Calculated properties

[PBEsol] CdBe3Se2Te2 in R3m: computed band gap = 1.83 eV
[N12] V3Al in P4/mmm: computed band gap = 0.00 eV; vs experimental value: V3Al (A15, Pm-3n): band gap 0 eV (a metal, no gap)
[B3PW91] NaInCr2O8 in C2/m, same cell size and shape as NaGaCr2O8: computed band gap = 4.11 eV
[vdW-DF-cx] CsSnBiBr6 in P312: computed band gap = 2.45 eV
[HSE06] HfNb3O8 in R-3m, -1% (0001) biaxial strain: computed band gap = 0.00 eV
[r2SCAN] BaAl2O4 in P6322, +1.2% biaxial strain in the (0001) plane: computed band gap = 4.42 eV; vs experimental value: BaAl2O4 (P63): optical gap 6.5 eV (roughly, at 10 K, by ultraviolet excitation spectroscopy, on a powder)
[HISS] CoPd2PtSe6 in R-3: computed band gap = 0.00 eV
[DD-r2SCANH] YTaN2O in Ima2: computed band gap = 1.93 eV; vs experimental value: YTaN2O (alloy, Pnma): band gap 2.1 eV (diffuse reflectance)